Calculated properties

PBEsol run on MoWB (P4/mbm) finished: unit-cell parameter a = 5.520 Å, c lattice constant = 4.740 Å, volumetric mass density = 13.36 g/cm³, mean nearest-neighbour distance = 2.368 Å
PET-MAD-S 1.6 (machine-learned potential) run on KCdFBrCl (Cm) finished: Voigt–Reuss–Hill shear modulus = 6.66 GPa, VRH-averaged elastic modulus E = 17.67 GPa, maximum zone-centre vibrational frequency of the computational cell = 390.7 cm^-1, total energy minus that of the Pm configuration in which 57% of pairs are unlike = -3.521 meV per atom, νH = 0.326, longitudinal wave speed cL in a polycrystal = 2.644 km s⁻¹
TM run on HgTe (F-43m) finished: energy per atom referenced to the P42/mnm structure = -47.59 meV per atom
SCAN+rVV10 run on arsenious oxide (R3m), under uniaxial strain of -1% in the [1-100] direction finished: mean atomic volume = 17.6 Å³ per atom; vs observed: unstrained As2O3 (P21/c): volume = 15.74 Å³/atom (diffraction)
r2SCAN run on In6AlP5Sb2 (R3m), (0001)-plane biaxial strain: -1.2% finished: E(ε) − E(0) = 3.248 meV per atom, avg. in-plane stress (+ = tension) = -1.578 GPa
AM05 run on monoclinic cadmium metasilicate finished: electron effective mass = 0.38 mₑ
r2SCAN+D3(BJ) run on carbon dioxide (R-3m) finished: electron effective mass = 0.80 mₑ
r2SCAN+D3(BJ) run on oxygen (I4/mmm), at 4 GPa, starting from the I4/mmm structure finished: DOS near EF (about ±0.2 eV) = 0.354 states/eV per atom, mean magnitude of the group velocity on the Fermi surface = 6.030 10⁵ m/s